{"formula": "ScGeSbS4", "sg": "#160", "xc": "HSE06 hybrid DFT", "remark": "doubtful: it includes the strain energy of another functional's geometry", "formation energy [eV per atom]": -0.84}
{"formula": "NbMo3Se2Te6", "sg": "#156", "xc": "r2SCAN+rVV10", "formation energy [eV per atom]": -0.46}
{"formula": "Al4AsBi3", "sg": "Pmm2", "xc": "r2SCAN+D3(BJ)", "remark": "doubtful: it includes the strain energy of another functional's geometry", "formation energy [eV per atom]": -0.10}
{"formula": "Pr2AlNiO6", "sg": "R-3", "xc": "r2SCAN meta-GGA", "formation energy [eV per atom]": -3.03}
{"formula": "Sr2Mg2SiGe", "sg": "#26", "xc": "PET-OMAD-S (machine-learned potential)", "formation energy [eV per atom]": -0.50}
{"formula": "Ca2La4Sn2ON", "sg": "#139", "xc": "optB86b-vdW", "remark": "doubtful: it includes the strain energy of another functional's geometry", "formation energy [eV per atom]": -1.39}
{"formula": "NbTi2SiC4", "sg": "#156", "xc": "OFR2", "formation energy [eV per atom]": -0.19}
{"formula": "YHf2Rh3", "sg": "#123", "xc": "SCAN", "formation energy [eV per atom]": -1.01}
{"formula": "Cu2PbO2", "sg": "C2/c", "xc": "WC", "remark": "doubtful: it includes the strain energy of another functional's geometry", "formation energy [eV per atom]": -0.70}
{"formula": "Nb3Ti4Mo", "sg": "#123", "xc": "PET-OMat-S (machine-learned potential)", "formation energy [eV per atom]": 0.04}
{"formula": "KNaCa2Cl2Br4", "sg": "Amm2", "xc": "DFT-LDA", "remark": "doubtful: it includes the strain energy of another functional's geometry", "formation energy [eV per atom]": -2.24}
{"formula": "B3As2N", "sg": "#36", "xc": "r2SCAN meta-GGA", "formation energy [eV per atom]": -0.15}
{"formula": "Ca3NbVO8", "sg": "#8", "xc": "r2SCAN meta-GGA", "formation energy [eV per atom]": -3.09}
{"formula": "IrSi", "sg": "#129", "xc": "RPA@r2SCAN", "formation energy [eV per atom]": -0.41, "experiment": "IrSi (Pnma): formation enthalpy -129 kJ/mol"}
{"formula": "CuH4WNS4", "sg": "I-4", "xc": "rVV10", "formation energy [eV per atom]": -0.50}
{"formula": "MgGa2Te4", "sg": "#82", "xc": "rev-vdW-DF2", "remark": "doubtful: it includes the strain energy of another functional's geometry", "formation energy [eV per atom]": -0.46}